Relaxed structures from a DFT study of interstitial H in MoTe2 (P63/mmc)

They can include metastable forms and reference structures, such as a clean host or a free molecule. Learned potentials proposed many of the starting structures, and made any amorphous part.

A periodic cell (HMo18Te36, charge -1), relaxed in HSE06 with forces of up to 0.13 eV/Å left:
55
Lattice="10.6266 0 0 5.3133 9.2029 0 0 0 14.1809" pbc="T T T"
Te 1.775 1.027 1.754
Te 5.317 1.022 1.757
Te 8.858 1.026 1.757
Te 3.546 4.091 1.762
Te 7.085 4.096 1.76
Te 10.627 4.091 1.758
Te 5.316 7.166 1.758
Te 8.855 7.16 1.764
Te 12.405 7.16 1.76
Mo 3.542 2.038 3.531
Mo 7.083 2.044 3.53
Mo 10.628 2.043 3.531
Mo 5.313 5.119 3.532
Mo 8.854 5.108 3.532
Mo 12.395 5.112 3.53
Mo 7.079 8.187 3.531
Mo 10.631 8.178 3.532
Mo 14.17 8.182 3.532
Te 1.775 1.028 5.308
Te 5.319 1.023 5.304
Te 8.858 1.028 5.305
Te 3.545 4.091 5.302
Te 7.085 4.093 5.303
Te 10.63 4.091 5.303
Te 5.317 7.167 5.305
Te 8.856 7.16 5.3
Te 12.406 7.159 5.303
Te 10.614 8.069 8.719
Te 12.369 5.103 8.815
Te 5.322 5.164 8.831
Te 10.61 2.027 8.852
Te 7.031 2.129 8.893
Te 8.882 5.132 8.857
Te 7.098 8.204 8.857
Te 14.154 8.155 8.876
Te 3.653 2.055 8.979
Mo 5.431 0.69 10.627
Mo 1.752 1.022 10.627
Mo 8.823 1.055 10.628
Mo 10.65 4.079 10.627
Mo 7.088 4.249 10.628
Mo 3.535 4.275 10.629
Mo 12.276 7.1 10.628
Mo 5.353 7.162 10.628
Mo 8.905 7.189 10.628
H 12.491 9.193 10.627
Te 3.652 2.055 12.276
Te 10.611 2.028 12.402
Te 7.032 2.127 12.361
Te 8.884 5.132 12.399
Te 12.37 5.103 12.441
Te 5.323 5.163 12.427
Te 7.098 8.205 12.399
Te 14.154 8.155 12.38
Te 10.614 8.07 12.536

A periodic cell (HMo18Te36, charge -1), relaxed in HSE06 with forces of up to 0.11 eV/Å left:
55
Lattice="10.6266 0 0 5.3133 9.2029 0 0 0 14.1809" pbc="T T T"
Te 1.776 1.029 1.756
Te 5.318 1.024 1.761
Te 8.856 1.027 1.758
Te 3.547 4.091 1.761
Te 7.086 4.096 1.761
Te 10.628 4.09 1.761
Te 5.316 7.165 1.758
Te 8.855 7.161 1.764
Te 12.404 7.159 1.763
Mo 3.542 2.042 3.533
Mo 7.083 2.046 3.533
Mo 10.627 2.042 3.533
Mo 5.313 5.117 3.534
Mo 8.854 5.11 3.533
Mo 12.398 5.109 3.533
Mo 7.081 8.186 3.533
Mo 10.628 8.179 3.534
Mo 14.17 8.182 3.533
Te 1.776 1.029 5.309
Te 5.318 1.025 5.306
Te 8.857 1.027 5.308
Te 3.548 4.091 5.306
Te 7.087 4.095 5.305
Te 10.629 4.09 5.305
Te 5.317 7.166 5.307
Te 8.855 7.161 5.303
Te 12.406 7.159 5.303
Te 10.62 8.108 8.734
Te 10.613 2.037 8.843
Te 8.905 5.143 8.842
Te 12.365 5.104 8.791
Te 7.048 2.125 8.87
Te 5.311 5.136 8.853
Te 14.147 8.15 8.881
Te 7.096 8.198 8.855
Te 3.616 2.045 8.953
Mo 5.415 0.769 10.626
Mo 1.737 1.019 10.626
Mo 8.847 1.06 10.626
Mo 10.663 4.089 10.626
Mo 3.475 4.223 10.627
Mo 7.159 4.21 10.626
Mo 12.279 7.078 10.627
Mo 5.352 7.164 10.626
Mo 8.91 7.201 10.626
H 12.485 9.176 10.627
Te 3.616 2.044 12.299
Te 10.614 2.037 12.41
Te 7.049 2.124 12.383
Te 5.313 5.136 12.4
Te 8.905 5.143 12.409
Te 14.149 8.149 12.372
Te 7.097 8.198 12.397
Te 12.366 5.105 12.461
Te 10.619 8.109 12.518

A periodic cell (HMo18Te36, charge +1), relaxed in DD-RSH-CAM:
55
Lattice="10.6266 0 0 5.3133 9.2029 0 0 0 14.1809" pbc="T T T"
Te 1.778 1.02 1.755
Te 5.319 1.02 1.755
Te 8.862 1.02 1.754
Te 3.55 4.089 1.753
Te 7.091 4.088 1.754
Te 10.634 4.088 1.754
Te 5.32 7.155 1.753
Te 8.862 7.156 1.754
Te 12.406 7.155 1.753
Mo 3.544 2.04 3.528
Mo 7.087 2.038 3.527
Mo 10.629 2.038 3.527
Mo 5.316 5.106 3.527
Mo 8.858 5.105 3.527
Mo 12.401 5.106 3.527
Mo 7.086 8.173 3.528
Mo 10.63 8.172 3.527
Mo 14.172 8.172 3.527
Te 1.778 1.02 5.301
Te 5.32 1.019 5.3
Te 8.862 1.019 5.3
Te 3.549 4.089 5.302
Te 7.092 4.087 5.3
Te 10.634 4.088 5.3
Te 5.32 7.154 5.302
Te 8.863 7.154 5.3
Te 12.406 7.154 5.302
Te 3.547 2.041 8.824
Te 7.064 2.023 8.79
Te 10.654 2.021 8.79
Te 5.33 5.098 8.837
Te 8.857 5.132 8.796
Te 12.384 5.096 8.83
Te 7.093 8.176 8.822
Te 10.633 8.173 8.823
Te 14.172 8.188 8.84
Mo 1.779 1.024 10.605
Mo 5.326 1.02 10.605
Mo 8.856 1.069 10.607
H 8.874 3.081 10.605
Mo 3.543 4.082 10.605
Mo 7.124 4.055 10.606
Mo 10.602 4.063 10.607
Mo 5.337 7.161 10.605
Mo 8.868 7.156 10.605
Mo 12.394 7.15 10.605
Te 3.547 2.04 12.384
Te 7.062 2.022 12.422
Te 10.657 2.019 12.421
Te 5.329 5.098 12.373
Te 8.857 5.134 12.417
Te 12.386 5.096 12.38
Te 7.093 8.176 12.387
Te 10.632 8.172 12.387
Te 14.173 8.186 12.371

A periodic cell (HMo18Te36, net moment 1 μB), relaxed in DD-RSH-CAM with forces of up to 0.12 eV/Å left:
55
Lattice="10.6266 0 0 5.3133 9.2029 0 0 0 14.1809" pbc="T T T"
Te 5.316 1.046 1.763
Te 8.862 1.047 1.762
Te 1.775 1.054 1.763
Te 3.548 4.118 1.76
Te 7.089 4.113 1.76
Te 10.63 4.119 1.76
Te 5.319 7.183 1.763
Te 8.857 7.184 1.762
Te 12.402 7.184 1.762
Mo 3.543 2.07 3.536
Mo 7.085 2.064 3.536
Mo 10.626 2.071 3.536
Mo 5.315 5.132 3.536
Mo 8.853 5.132 3.535
Mo 12.398 5.134 3.536
Mo 7.083 8.205 3.536
Mo 10.625 8.2 3.536
Mo 14.17 8.201 3.536
Te 5.317 1.047 5.309
Te 8.862 1.048 5.309
Te 1.775 1.054 5.309
Te 3.548 4.118 5.311
Te 7.09 4.113 5.311
Te 10.63 4.119 5.311
Te 5.32 7.183 5.31
Te 8.857 7.182 5.309
Te 12.403 7.184 5.31
Te 7.096 1.964 8.781
Te 10.624 8.188 8.836
Te 7.104 8.324 8.789
Te 3.582 2.098 8.86
Te 10.622 2.102 8.855
Te 5.383 5.143 8.879
Te 8.835 5.145 8.884
Te 12.423 5.151 8.852
Te 14.202 8.197 8.856
Mo 5.344 1.016 10.627
Mo 8.866 1.043 10.627
Mo 1.791 1.101 10.627
Mo 7.112 3.89 10.627
Mo 3.575 4.139 10.626
Mo 10.655 4.136 10.627
H 7.117 6.475 10.623
Mo 12.406 7.197 10.627
Mo 5.415 7.269 10.629
Mo 8.815 7.276 10.628
Te 3.582 2.098 12.393
Te 10.623 2.101 12.399
Te 5.382 5.141 12.374
Te 8.836 5.143 12.371
Te 12.424 5.151 12.401
Te 10.626 8.188 12.419
Te 14.201 8.197 12.398
Te 7.097 1.964 12.473
Te 7.104 8.326 12.467

A periodic cell (HMo18Te36, charge -1), relaxed in DD-RSH-CAM with forces of up to 0.10 eV/Å left:
55
Lattice="10.6266 0 0 5.3133 9.2029 0 0 0 14.1809" pbc="T T T"
Te 1.775 1.028 1.749
Te 5.317 1.022 1.753
Te 8.859 1.027 1.752
Te 3.547 4.091 1.758
Te 7.085 4.097 1.756
Te 10.627 4.092 1.754
Te 5.316 7.166 1.753
Te 8.856 7.16 1.76
Te 12.405 7.161 1.756
Mo 3.541 2.038 3.531
Mo 7.083 2.043 3.53
Mo 10.628 2.043 3.531
Mo 5.313 5.12 3.533
Mo 8.854 5.107 3.532
Mo 12.395 5.112 3.53
Mo 7.079 8.188 3.531
Mo 10.631 8.178 3.532
Mo 14.17 8.183 3.532
Te 1.775 1.029 5.313
Te 5.319 1.023 5.308
Te 8.859 1.028 5.309
Te 3.546 4.091 5.306
Te 7.086 4.093 5.307
Te 10.631 4.091 5.308
Te 5.317 7.168 5.31
Te 8.856 7.16 5.304
Te 12.406 7.159 5.307
Te 10.614 8.074 8.716
Te 10.61 2.027 8.848
Te 12.369 5.106 8.812
Te 5.322 5.161 8.826
Te 7.034 2.126 8.883
Te 8.88 5.131 8.853
Te 7.096 8.203 8.851
Te 14.157 8.153 8.869
Te 3.649 2.055 8.973
Mo 5.431 0.702 10.627
Mo 1.752 1.019 10.627
Mo 8.821 1.051 10.628
Mo 10.649 4.081 10.627
Mo 7.088 4.24 10.628
Mo 3.536 4.272 10.629
Mo 12.278 7.108 10.628
Mo 5.354 7.158 10.629
Mo 8.905 7.191 10.628
H 12.486 9.191 10.627
Te 3.647 2.054 12.282
Te 10.61 2.028 12.406
Te 7.035 2.123 12.371
Te 8.882 5.132 12.403
Te 12.369 5.106 12.444
Te 5.324 5.16 12.432
Te 7.097 8.203 12.405
Te 14.158 8.154 12.387
Te 10.614 8.075 12.539

A periodic cell (HMo18Te36, charge -1), relaxed in DD-RSH-CAM with forces of up to 0.12 eV/Å left:
55
Lattice="10.6266 0 0 5.3133 9.2029 0 0 0 14.1809" pbc="T T T"
Te 1.777 1.031 1.754
Te 5.319 1.028 1.759
Te 8.861 1.029 1.754
Te 3.55 4.095 1.757
Te 7.089 4.097 1.759
Te 10.631 4.093 1.76
Te 5.319 7.164 1.757
Te 8.856 7.164 1.761
Te 12.405 7.164 1.762
Mo 3.543 2.047 3.535
Mo 7.088 2.046 3.534
Mo 10.627 2.042 3.535
Mo 5.314 5.116 3.536
Mo 8.855 5.114 3.535
Mo 12.402 5.112 3.535
Mo 7.083 8.187 3.535
Mo 10.627 8.182 3.535
Mo 14.173 8.186 3.534
Te 1.777 1.031 5.315
Te 5.319 1.029 5.311
Te 8.861 1.028 5.315
Te 3.55 4.094 5.314
Te 7.09 4.096 5.311
Te 10.632 4.092 5.309
Te 5.319 7.166 5.313
Te 8.857 7.164 5.309
Te 12.406 7.164 5.308
Te 10.593 8.1 8.746
Te 8.904 5.141 8.805
Te 12.375 5.137 8.78
Te 7.086 8.199 8.84
Te 3.604 2.052 8.924
Te 7.061 2.09 8.865
Te 10.623 2.064 8.87
Te 5.327 5.115 8.879
Te 14.161 8.151 8.851
Mo 5.379 0.788 10.624
Mo 1.768 1.013 10.624
Mo 8.857 1.019 10.625
Mo 3.447 4.209 10.625
Mo 7.22 4.186 10.623
Mo 10.664 4.168 10.624
Mo 12.308 7.116 10.625
Mo 5.344 7.186 10.624
Mo 8.874 7.173 10.624
H 12.377 9.068 10.624
Te 3.604 2.052 12.324
Te 7.062 2.09 12.382
Te 10.624 2.064 12.379
Te 5.329 5.114 12.369
Te 8.903 5.141 12.443
Te 7.086 8.199 12.408
Te 14.163 8.15 12.399
Te 12.376 5.137 12.469
Te 10.593 8.101 12.503

A periodic cell (HMo18Te36, charge +1), relaxed in HSE06 with forces of up to 0.11 eV/Å left:
55
Lattice="10.6266 0 0 5.3133 9.2029 0 0 0 14.1809" pbc="T T T"
Te 1.778 1.022 1.796
Te 5.322 1.021 1.794
Te 8.862 1.021 1.794
Te 3.55 4.088 1.796
Te 7.092 4.089 1.796
Te 10.634 4.088 1.796
Te 5.321 7.157 1.796
Te 8.863 7.157 1.796
Te 12.405 7.157 1.794
Mo 3.544 2.035 3.565
Mo 7.085 2.035 3.565
Mo 10.626 2.035 3.565
Mo 5.314 5.104 3.565
Mo 8.856 5.104 3.565
Mo 12.398 5.105 3.565
Mo 7.085 8.171 3.565
Mo 10.628 8.171 3.565
Mo 14.169 8.171 3.565
Te 1.779 1.021 5.333
Te 5.322 1.02 5.335
Te 8.863 1.02 5.335
Te 3.55 4.088 5.333
Te 7.092 4.088 5.334
Te 10.635 4.088 5.334
Te 5.321 7.156 5.334
Te 8.864 7.156 5.334
Te 12.406 7.157 5.335
Te 3.55 2.041 8.887
Te 10.635 2.043 8.89
Te 7.091 2.056 8.896
Te 5.289 5.091 8.855
Te 8.884 5.093 8.859
Te 12.403 5.111 8.884
Te 7.088 8.203 8.857
Te 10.62 8.17 8.898
Te 14.186 8.172 8.898
Mo 1.789 1.019 10.664
Mo 5.32 1.03 10.664
Mo 8.877 1.034 10.664
Mo 3.549 4.093 10.665
Mo 7.088 4.134 10.664
Mo 10.642 4.101 10.665
H 7.122 6.161 10.665
Mo 5.357 7.132 10.664
Mo 8.836 7.141 10.664
Mo 12.409 7.154 10.664
Te 3.55 2.04 12.442
Te 10.636 2.042 12.439
Te 7.091 2.056 12.433
Te 12.404 5.111 12.444
Te 10.62 8.169 12.431
Te 14.187 8.171 12.431
Te 5.29 5.091 12.473
Te 8.884 5.092 12.469
Te 7.089 8.202 12.471

A periodic cell (HMo18Te36, charge +1), relaxed in DD-RSH-CAM:
55
Lattice="10.6266 0 0 5.3133 9.2029 0 0 0 14.1809" pbc="T T T"
Te 1.779 1.022 1.792
Te 5.322 1.021 1.79
Te 8.862 1.021 1.79
Te 3.55 4.089 1.792
Te 7.092 4.089 1.792
Te 10.634 4.089 1.792
Te 5.321 7.157 1.792
Te 8.864 7.157 1.792
Te 12.405 7.157 1.79
Mo 3.544 2.035 3.565
Mo 7.085 2.035 3.565
Mo 10.626 2.036 3.565
Mo 5.314 5.104 3.565
Mo 8.856 5.104 3.565
Mo 12.398 5.105 3.565
Mo 7.085 8.171 3.565
Mo 10.628 8.172 3.565
Mo 14.169 8.172 3.565
Te 1.779 1.021 5.338
Te 5.322 1.02 5.34
Te 8.863 1.021 5.34
Te 3.55 4.088 5.338
Te 7.092 4.088 5.338
Te 10.635 4.088 5.338
Te 5.321 7.157 5.338
Te 8.864 7.157 5.338
Te 12.406 7.157 5.34
Te 3.549 2.041 8.882
Te 10.635 2.043 8.886
Te 7.09 2.057 8.892
Te 5.289 5.091 8.85
Te 8.884 5.092 8.854
Te 12.403 5.111 8.88
Te 7.088 8.203 8.852
Te 10.62 8.17 8.894
Te 14.187 8.171 8.894
Mo 1.789 1.018 10.664
Mo 5.319 1.03 10.664
Mo 8.877 1.034 10.664
Mo 3.549 4.093 10.664
Mo 7.088 4.137 10.664
Mo 10.642 4.101 10.665
H 7.123 6.162 10.665
Mo 5.359 7.131 10.664
Mo 8.834 7.14 10.664
Mo 12.409 7.153 10.664
Te 3.55 2.04 12.446
Te 10.636 2.042 12.443
Te 7.091 2.057 12.436
Te 12.404 5.111 12.448
Te 10.62 8.169 12.434
Te 14.188 8.171 12.434
Te 5.29 5.091 12.478
Te 8.884 5.092 12.474
Te 7.088 8.202 12.476

A periodic cell (HMo18Te36, atomic moments summing to 1 μB), relaxed in r2SCAN+rVV10 with forces of up to 0.11 eV/Å left:
55
Lattice="10.6266 0 0 5.3133 9.2029 0 0 0 14.1809" pbc="T T T"
Te 1.747 1.015 1.76
Te 5.286 1.011 1.763
Te 8.834 1.017 1.763
Te 3.523 4.083 1.762
Te 7.066 4.081 1.764
Te 10.608 4.085 1.761
Te 8.832 7.148 1.76
Te 5.292 7.151 1.76
Te 12.377 7.152 1.762
Mo 3.51 2.031 3.555
Mo 7.052 2.029 3.555
Mo 10.599 2.034 3.555
Mo 5.287 5.1 3.555
Mo 8.83 5.099 3.556
Mo 12.371 5.101 3.555
Mo 7.056 8.167 3.555
Mo 10.596 8.164 3.555
Mo 14.141 8.168 3.555
Te 5.285 1.01 5.346
Te 8.833 1.015 5.347
Te 3.523 4.081 5.347
Te 7.064 4.079 5.347
Te 12.376 7.151 5.348
Te 1.746 1.014 5.351
Te 10.608 4.083 5.35
Te 5.291 7.149 5.35
Te 8.832 7.147 5.351
Te 6.951 1.993 8.783
Te 5.299 5.11 8.846
Te 12.433 5.154 8.794
Te 7.042 8.183 8.842
Te 10.578 8.154 8.849
Te 3.475 2.049 8.856
Te 10.57 2.074 8.869
Te 8.829 5.091 8.873
Te 14.139 8.199 8.853
Mo 1.726 1.026 10.645
Mo 5.252 1.005 10.644
Mo 8.716 1.057 10.643
H 8.607 2.958 10.648
Mo 7.012 3.994 10.643
Mo 3.524 4.117 10.645
Mo 10.761 4.19 10.643
Mo 5.295 7.162 10.644
Mo 8.815 7.166 10.643
Mo 12.381 7.16 10.643
Te 3.476 2.049 12.432
Te 10.569 2.074 12.419
Te 5.3 5.11 12.442
Te 8.829 5.09 12.41
Te 7.043 8.182 12.447
Te 10.577 8.152 12.437
Te 14.138 8.201 12.434
Te 6.953 1.993 12.504
Te 12.433 5.154 12.493
